First-principles data

[vdW-DF-C09] LuYIn4Ga2 (#25), (001) biaxial strain, ε = +1%: average DOS within approximately ±0.2 eV of the Fermi level = 0.401 states/eV per atom, energy difference ΔE with respect to the unstrained lattice = 1.809 meV/atom, half-trace of the in-plane stress tensor (compression negative) = 1.210 GPa
[DFT-PBE] AgBi3 (#221): average DOS within approximately ±0.2 eV of the Fermi level = 0.754 states/eV per atom
[DFT-PBE] Pt2Cu3Al3 (#187): average DOS within approximately ±0.2 eV of the Fermi level = 0.447 states/eV per atom
[LAK] L10 FePt (#123): average DOS within approximately ±0.2 eV of the Fermi level = 0.540 states/eV per atom, Fermi velocity averaged over the Fermi surface = 5.871 10⁵ m/s, spin polarization near the Fermi level = -53.24 %, maximum site-projected spin moment = 3.276 Bohr magnetons [experiment: ordered moment = 2.8 μB (for Fe, by neutron diffraction, on a bulk sample)]
[rVV10] InBP2 (#164): average DOS within approximately ±0.2 eV of the Fermi level = 0.414 states/eV per atom
[optB86b-vdW] zinc-blende TaC: average DOS within approximately ±0.2 eV of the Fermi level = 0.360 states/eV per atom, Fermi velocity averaged over the Fermi surface = 6.942 10⁵ m/s, G_VRH = 79.90 GPa, isotropic Young's modulus in the Voigt–Reuss–Hill (VRH) scheme = 214.9 GPa, elastic tensor component C11 = 328.9 GPa, elastic tensor component C12 = 181.9 GPa [experiment: TaC (B1, Fm-3m): shear modulus = 220 GPa (300 K); TaC (Fm-3m): Young's modulus = 560 GPa]
[r2SCAN+rVV10] ordered HgS0.5Te0.5 (#129), at a pressure of 3 GPa: average DOS within approximately ±0.2 eV of the Fermi level = 0.463 states/eV per atom
[DFT (LDA)] Heusler Co2FeSi (remark: doubtful): average DOS within approximately ±0.2 eV of the Fermi level = 1.256 states/eV per atom
[DFT-PBEsol] Mn3FeSi4 (#146), +2% uniaxial strain parallel to [0001]: average DOS within approximately ±0.2 eV of the Fermi level = 0.771 states/eV per atom, spin polarization near the Fermi level = -44.19 %, maximum site-projected spin moment = 0.818 Bohr magnetons
[RPBE] La2VAlO6 (P4/mmm): average DOS within approximately ±0.2 eV of the Fermi level = 0.216 states/eV per atom, spin polarization near the Fermi level = 82.54 %
[DFT (LDA)] Hf2VS6 (C2/m): average DOS within approximately ±0.2 eV of the Fermi level = 0.490 states/eV per atom, spin polarization near the Fermi level = 84.07 %, maximum site-projected spin moment = 0.909 Bohr magnetons
[DFT-PBEsol] hcp La: average DOS within approximately ±0.2 eV of the Fermi level = 1.782 states/eV per atom